Simulation summary

PbB₂ZrO₆ (space group R3̄)
functional: DFT-LDA
formation energy: -2.9 eV/atom

Cu₄Ge (space group P4/nbm)
functional: r2SCAN+SOC
formation energy: 0.2 eV/atom

ZrCrAl₆ (space group P4/mmm)
functional: MACE-MPA-0 (machine-learned potential)
formation energy: -0.3 eV/atom

HfBr₂I₂ (space group Cmmm)
functional: rev-vdW-DF2
formation energy: -1.4 eV/atom

YTiAu6 (space group P1), P1 order with 50% unlike pairs
functional: HSE
remark: doubtful: it includes the strain energy of another functional's geometry
formation energy: -0.5 eV/atom

vanadium aluminum carbide (space group R3m)
functional: PET-OMat-S (machine-learned potential)
formation energy: -0.5 eV/atom
lab value: V2AlC (P63/mmc): formation enthalpy = -188.3 kJ/mol (298 K, from measured equilibrium temperature)

Sr₂Ni₂CP₂ (space group C2/m)
functional: MACE-MPA-0 (machine-learned potential)
formation energy: -0.5 eV/atom

In₇P₆Sb (space group Cm)
functional: PET-OMAD-S (machine-learned potential)
formation energy: -0.2 eV/atom

Bi₂CuAgO₄ (space group P6̄m2)
functional: r²SCAN
formation energy: -0.9 eV/atom

Pd₂Te (space group P6₃/mmc)
functional: HSE
formation energy: -0.4 eV/atom

Nb₆Zn₇ (space group R3̄m)
functional: PET-OMat-S (machine-learned potential)
formation energy: -0.1 eV/atom

Ir₃Zn₄ (space group R3̄m)
functional: HSE
formation energy: -0.1 eV/atom

Pd₁₅AgSn₄ (space group P4/mmm)
functional: r²SCAN
formation energy: -0.4 eV/atom

PdGa₆ (space group P4/mmm)
functional: TPSS
remark: doubtful: it includes the strain energy of another functional's geometry
formation energy: -0.2 eV/atom

Co2O (space group Pnnm)
functional: HSE
formation energy: -0.6 eV/atom

V₂Os (space group P3̄m1)
functional: DFT-LDA
remark: doubtful: it includes the strain energy of another functional's geometry
formation energy: -0.3 eV/atom